Crystal & Space group & Theory & Remark & Result & experimental value \\
\hline
VAsO4 & I41md & r2SCAN+rVV10 & - & maximum local magnetic moment 1.39 μ_B; magnetic polarization J 0.00 T; absolute DOS spin polarization at E_F 0.0 %; FM stabilisation energy against the most favourable competing order -9 meV per magnetic atom & - \\
TaMnSb & F-43m & DFT-r2SCAN & - & formation energy per atom -0.04 eV/atom & - \\
orthorhombic Ti₃Fe₉Si₄ & Cmmm, #65 & DFT-r2SCAN & - & net magnetization 0.25 Bohr magnetons per atom & - \\
triclinic Li₃Fe₅Mo₂O₁₀ & P-1, #2 & r2SCAN+U & - & average volume per atom 9.8 Å^3/atom & - \\
Zn2Si2AsP3 & P2221 & r2SCANh & - & formation energy per atom -0.38 eV/atom & - \\
KCu4S4 & Cmmm & r2SCAN+rVV10 & - & average volume per atom 20.3 Å^3/atom & - \\
rhombohedral Y₂RuAl₃ & R-3m, #166 & DFT-r2SCAN & - & average volume per atom 19.1 Å^3/atom & - \\
monoclinic Er₁₁Au₃ & P2₁/m, #11 & DFT-r2SCAN & 4f moments left out; the magnetic order is undecided & maximum local magnetic moment 0.23 μ_B; magnetic polarization J 0.04 T; absolute DOS spin polarization at E_F 3 % & - \\
tetragonal Gd₅Ga₃ & I4/mcm, #140 & DFT-r2SCAN & - & average volume per atom 26.4 Å^3/atom & Gd5Ga3 (P4/ncc): volume 26.46 Å³/atom (diffraction) \\
Hf2WOs3 & P63/mmc & DFT-PBE & - & bulk modulus B_0 257 GPa & - \\
hexagonal Fr₂TiSi₃O₉ & P6₃/m, #176 & r2SCANh & - & theoretical minimum vertical gap between the valence and conduction bands 4.50 eV; theoretical band gap in the presence of spin-orbit coupling 4.49 eV; crystallographic density D_x 5.40 g/cc; energy above the lowest-energy combination of other phases -22 meV atom⁻¹ & - \\
tetragonal Cs₂NiI₄ & I4/mmm, #139 & r2SCAN+rVV10 & - & average volume per atom 41.3 Å^3/atom & - \\